* Na2TlNbO4 [#121], (001) in-plane biaxial strain of -3%: DFT-PBEsol V/N 17 A^3/atom
* argentic oxide (AgO) [#88]: DFT-PBEsol (remark: doubtful: the gap is so narrow that the bands may be crossed or inverted) calculated VBM–CBM gap 0.1 eV [measured: AgO (P21/c): band gap 1.0 eV (lower end of a quoted experimental range)]
* titanium disulphide (TiS2) [#136], at 4 GPa: DFT-r2SCAN V/N 19 A^3/atom [measured: TiS2 (C2/m) at ambient pressure: volume 39.12 Å³/atom (diffraction)]
* EuY2O4I [#123]: LDA+U+SOC total magnetic moment per atom 0.7 μB per atom
* CaIrRuGe2 [#119]: DFT-HSE06 bulk modulus B0 125 GPa
* SrIrFeB2 [#119]: DFT-r2SCAN near-Fermi-level density of states (DOS, window half-width ≈ 0.2 eV) 0.600 states/eV per atom, spin polarisation in the vicinity of the Fermi level -76.76 %, largest atomic spin magnetic moment 1.357 Bohr magnetons
* Cd4HgSeTe4 [#82], [110] axis strained uniaxially by +1.2%: TM calculated minimum direct band gap 0.544 eV
* Ni3Sn4 [C2/m]: DFT-r2SCAN (remark: without LO-TO splitting) highest-frequency Γ mode without LO–TO splitting 242 cm-1
* LaTeCl [#186]: rev-vdW-DF2 bulk modulus B0 43 GPa
* NbAg4 [#87], (001) in-plane biaxial strain of -1%: DFT-r2SCAN unit cell dimension a 6.351 Å, length of lattice vector c 4.254 Å, mass per unit volume 10.15 g/cc, nearest-neighbor distance averaged over all atoms 2.831 Å, minimum first-shell distance around Nb 2.839 Å, distance from Nb to its farthest first-shell neighbor 2.920 Å
* Hf2PbGeO8 [#65]: DFT-PBEsol ΔEf -2.5 eV atom⁻¹
* Hf3TiBi2P2 [#156]: SG4 V/N 20 A^3/atom
* Mg2HfZrRh4 [#123]: SCAN near-Fermi-level density of states (DOS, window half-width ≈ 0.2 eV) 0.221 states/eV per atom
* SnPb3STe3 [#25]: DFT-PBEsol mass per unit volume 7.622 g/cc, nearest-neighbor distance averaged over all atoms 2.977 Å, unit cell dimension a 4.431 Å, cell parameter along the b axis 8.871 Å, length of lattice vector c 6.403 Å, average Pb-site bond length (first coordination sphere) 3.145 Å
* delafossite copper aluminum dioxide [#166], (11-20) in-plane biaxial strain of -1%: DFT-PBEsol E(ε) − E(0) 3.297 meV atom⁻¹, average in-plane normal stress (+ tensile, − compressive) -5.084 GPa
* ordered Mg0.6Zn0.4Se [#166]: DFT-PBEsol (remark: doubtful) direction-averaged optical dielectric constant 8.655, static refractive index n(0) averaged over directions 2.942
* AgAlO2 [P3m1]: HSE03 calculated VBM–CBM gap 2.5 eV [measured: AgAlO2 (Pna21): band gap 2.95 eV (powder)]
* ScZrN2 [P4/mmm], -1.5% uniaxial strain along [110], other dimensions held: optPBE-vdW near-Fermi-level density of states (DOS, window half-width ≈ 0.2 eV) 0.227 states/eV per atom, ⟨vF⟩ 8.544 10⁵ m/s, E(ε) − E(0) 4.333 meV atom⁻¹, axial stress under uniaxial loading (tensile positive) -7.716 GPa
* SrCaAl2Si2O8F2 [#5], (010) in-plane biaxial strain of -0.75%: PET-OMAD-S (machine-learned potential) V/N 11 A^3/atom
* PtTe [R-3m], +0.8% biaxial strain in the (0001) plane: r2SCAN+D3(BJ) out-of-plane strain normal to (0001) -1.033 %
* Be2GeSiP4 [#82]: MACE-MPA-0 (machine-learned potential) (remark: without LO-TO splitting) highest-frequency Γ mode without LO–TO splitting 550 cm-1
* LuSbO4 [#13], in the unit cell of LuBiO4: DFT-PBEsol (remark: without LO-TO splitting) highest-frequency Γ mode without LO–TO splitting 670 cm-1
* Zn4SnSiO8 [I-4]: DFT-PBEsol direction-averaged optical dielectric constant 4.047, static refractive index n(0) averaged over directions 2.012
* periclase (magnesium monoxide), [001] axis strained uniaxially by -2%: GW (G0W0 from HSE06) calculated VBM–CBM gap 8.3 eV [measured: unstrained MgO (magnesia, Fm-3m): band gap 7.8 eV]